Simulation summary

BiSbSeTe$_{2}$ in R3m, biaxial ε$_{∥}$ = +1.2%, (0001) plane; PET-OMat-S+D3(BJ) (machine-learned potential); volume 31.0 Å³ per atom
PbSi$_{7}$C$_{4}$ in P3m1; AM05 (remark: doubtful: it includes the strain energy of another functional's geometry); formation energy 0.15 eV per atom
SnO$_{2}$ (stannic oxide) in P4$_{2}$/nmc; SCAN; hole mass (harmonic mean over directions) 1.058 m_e
SnSe2 in I4/m; DFT (PBEsol); density 4.973 g/cm³; mean distance to the nearest neighbour 2.687 Å; lattice constant a 13.76 Å; lattice constant c 3.904 Å; mean distance from the Se site to its 3 nearest neighbours 2.710 Å [experiment: SnSe2 (trigonal, P-3m1): density = 6.01 g/cm³]
Bi$_{2}$Ga$_{2}$As$_{3}$Br$_{3}$, 2D sheet, at the lattice parameters of Bi$_{2}$In$_{2}$As$_{3}$Br$_{3}$; rVV10; calculated smallest direct gap 0.736 eV
ZrSiO$_{4}$ (zirconium orthosilicate) in Pmc2$_{1}$; SevenNet-0 (machine-learned potential); volume 15.7 Å³ per atom [experiment: ZrSiO4 (I41/amd): volume = 10.93 Å³/atom (diffraction)]
Sr$_{2}$LaTaP$_{4}$ in C2/m; DFT (PBE); mean distance from the P site to its first shell of neighbours 2.622 Å
ordered Sn$_{0.5}$Ge$_{0.5}$O in P4/nmm, +4.5% (001) biaxial strain, out-of-plane dimension fixed; HSE06@PBE; calculated smallest direct gap 2.496 eV
hcp ruthenium metal in P6$_{3}$/mmc, biaxial ε$_{∥}$ = -2.4%, (10$\bar{1}$0) plane; PET-OMat-S (machine-learned potential); energy relative to the unstrained cell 32.86 meV/atom; mean in-plane stress, positive in tension -16.90 GPa
BiAsSTe$_{2}$ in R3m; r2SCAN+D3(BJ); formation energy -0.08 eV per atom
ordered Ge$_{0.375}$Si$_{0.625}$ in Cm, -0.75% axial strain in the [100] direction; DFT (PBEsol); longest distance from Si to its first shell of neighbours 2.392 Å; mean transverse strain 0.138 %
NiCoIrAl3 in P4mm; PET-OMat-S (machine-learned potential); volume 12.5 Å³ per atom
Ta$_{3}$VO$_{10}$ in Pm, at the lattice parameters of Ta$_{3}$NbO$_{10}$; DFT (PBEsol); mean electron effective mass 2.79 electron masses
ordered In$_{0.75}$Ga$_{0.25}$N in P3m1; SevenNet-l3i5 (machine-learned potential); shear modulus (Hill average) 55.47 GPa; Young's modulus (Hill average) 146.1 GPa; elastic constant C11 208.6 GPa; elastic constant C12 101.2 GPa; elastic constant C13 84.53 GPa; elastic constant C33 243.1 GPa
NbOS in Cmmm; MACE-MPA-0 (machine-learned potential); formation energy -1.70 eV per atom
YB$_{3}$O$_{6}$ (yttrium metaborate) in Ibam, biaxial ε$_{∥}$ = +2.4%, (100) plane; HSE06@PBE; calculated smallest direct gap 7.174 eV